Q: What does PBEsol give for trigonal HgZnSeTe [#156]?
A: The arithmetic mean of the Voigt and Reuss shear moduli is 16.55 GPa, the VRH Young's modulus is 44.53 GPa, the elastic stiffness constant C11 is 66.36 GPa, the elastic stiffness constant C12 is 37.21 GPa, the elastic stiffness constant C13 is 33.39 GPa and the elastic stiffness constant C33 is 93.16 GPa.

Q: What does PET-MAD-S 1.6+D3(BJ) (machine-learned potential) give for TaNbSb2 [Imm2]?
A: The arithmetic mean of the Voigt and Reuss shear moduli is 56.07 GPa, the VRH Young's modulus is 146.0 GPa, the Poisson's ratio (Hill) is 0.302, the polycrystalline longitudinal sound velocity is 4.390 km s⁻¹, the speed of sound (shear waves, polycrystal) is 2.340 km s⁻¹ and the Debye temperature derived from elastic moduli is 282.2 K.

Task: estimate the LDA result for monoclinic AgInCl4 [#12].
Answer: arithmetic mean of the Voigt and Reuss shear moduli 10.66 GPa, VRH Young's modulus 27.89 GPa and Poisson's ratio (Hill) 0.308

Task: estimate the r2SCAN result for rock-salt SnTe [#225].
Answer: arithmetic mean of the Voigt and Reuss shear moduli 30.83 GPa, VRH Young's modulus 74.95 GPa, elastic stiffness constant C11 126.0 GPa, elastic stiffness constant C12 2.86 GPa, elastic stiffness constant C44 18.63 GPa and Poisson's ratio (Hill) 0.216
When SnTe (Fm-3m) is measured, the shear modulus is 19.7 GPa (ultrasonic pulse echo), the Young's modulus is 51.2 GPa (ultrasonic pulse echo), the C11 is 112.5 GPa (298 K), the C12 is 7.5 GPa (298 K), the C44 is 11.33 GPa (rock salt, 300 K) and the Poisson's ratio is 0.267 (isotropic average of measured elastic constants).

Task: estimate the PET-MAD-S 1.6 (machine-learned potential) result for orthorhombic ordered Ta0.25Nb0.75Sb [#25].
Answer: arithmetic mean of the Voigt and Reuss shear moduli 50.41 GPa and VRH Young's modulus 132.1 GPa

Task: estimate the PBEsol result for Ga2Te5 [I4/m].
Answer: arithmetic mean of the Voigt and Reuss shear moduli 19.89 GPa, VRH Young's modulus 46.16 GPa, elastic stiffness constant C11 49.73 GPa, elastic stiffness constant C12 1.84 GPa and elastic stiffness constant C13 9.68 GPa

Task: estimate the PET-OMAD-S (machine-learned potential) result for LuAlP2 [P3m1].
Answer: arithmetic mean of the Voigt and Reuss shear moduli 15.53 GPa, VRH Young's modulus 43.25 GPa, elastic stiffness constant C11 93.36 GPa, elastic stiffness constant C12 49.37 GPa, elastic stiffness constant C13 52.03 GPa and elastic stiffness constant C33 115.5 GPa

Q: What does WC give for cubic SrZrO3 [Pm-3m]?
A: The arithmetic mean of the Voigt and Reuss shear moduli is 93.88 GPa, the VRH Young's modulus is 236.5 GPa, the elastic stiffness constant C11 is 341.8 GPa, the elastic stiffness constant C12 is 75.14 GPa and the elastic stiffness constant C44 is 74.00 GPa.
When SrZrO3 (perovskite, Pnma) is measured, the Young's modulus is 170 GPa.

Task: estimate the PET-OMat-S+D3(BJ) (machine-learned potential) result for trigonal Zn3SeTe2 [#156].
Answer: arithmetic mean of the Voigt and Reuss shear moduli 22.58 GPa, VRH Young's modulus 59.20 GPa, elastic stiffness constant C11 88.51 GPa, elastic stiffness constant C12 37.56 GPa, elastic stiffness constant C13 30.14 GPa and elastic stiffness constant C33 96.61 GPa

Q: What does MACE-MPA-0 (machine-learned potential) give for Zr3GeO8 [Cmmm] (on the lattice of Sn3GeO8)?
A: The arithmetic mean of the Voigt and Reuss shear moduli is 84.25 GPa, the VRH Young's modulus is 225.2 GPa, the Poisson's ratio (Hill) is 0.337, the polycrystalline longitudinal sound velocity is 7.850 km s⁻¹, the speed of sound (shear waves, polycrystal) is 3.894 km s⁻¹ and the Debye temperature derived from elastic moduli is 571.3 K.

Task: estimate the MACE-MPA-0 (machine-learned potential) result for tetragonal TiVO4 [#113].
Answer: arithmetic mean of the Voigt and Reuss shear moduli 86.08 GPa, VRH Young's modulus 224.8 GPa, elastic stiffness constant C11 234.7 GPa, elastic stiffness constant C12 132.8 GPa, elastic stiffness constant C13 177.5 GPa and elastic stiffness constant C33 378.1 GPa

Q: What does PET-OMat-S (machine-learned potential) give for rhombohedral Li4AgInPb2 [#166]?
A: The arithmetic mean of the Voigt and Reuss shear moduli is 14.54 GPa, the VRH Young's modulus is 38.15 GPa, the elastic stiffness constant C11 is 63.18 GPa, the elastic stiffness constant C12 is 23.51 GPa, the elastic stiffness constant C13 is 15.25 GPa and the elastic stiffness constant C33 is 69.85 GPa.

Task: estimate the r2SCAN result for hexagonal ScN [#186] (in the InN lattice).
Answer: arithmetic mean of the Voigt and Reuss shear moduli 55.18 GPa, VRH Young's modulus 141.0 GPa, elastic stiffness constant C11 193.6 GPa, elastic stiffness constant C12 82.11 GPa and elastic stiffness constant C13 70.61 GPa

Q: What does GFN1-xTB (tight binding) give for wurtzite InAs [P63mc]?
A: The arithmetic mean of the Voigt and Reuss shear moduli is 14.66 GPa, the VRH Young's modulus is 40.27 GPa, the elastic stiffness constant C11 is 73.61 GPa, the elastic stiffness constant C12 is 44.41 GPa, the elastic stiffness constant C13 is 37.89 GPa and the elastic stiffness constant C33 is 90.76 GPa.
In the lab, InAs (F-43m) shows a Young's modulus of 74 GPa. In the lab, InAs (zincblende, F-43m) shows a shear modulus of 31.4 GPa (isotropic polycrystal average).

Task: estimate the PBE result for zinc-blende CdS.
Answer: arithmetic mean of the Voigt and Reuss shear moduli 17.35 GPa, VRH Young's modulus 46.96 GPa, elastic stiffness constant C11 66.44 GPa, elastic stiffness constant C12 46.95 GPa and elastic stiffness constant C44 25.51 GPa
Experiment gives CdS (P63mc) a Young's modulus of 42 GPa. Experiment gives CdS (hexagonal, P63mc) a shear modulus of 15 GPa (293 K, polycrystal average from single-crystal data).

Q: What does PET-OMat-S (machine-learned potential) give for monoclinic CoPt3GeSi3 [#6]?
A: The arithmetic mean of the Voigt and Reuss shear moduli is 67.24 GPa, the VRH Young's modulus is 177.9 GPa, the Poisson's ratio (Hill) is 0.323, the polycrystalline longitudinal sound velocity is 4.782 km s⁻¹, the speed of sound (shear waves, polycrystal) is 2.446 km s⁻¹ and the Debye temperature derived from elastic moduli is 332.3 K.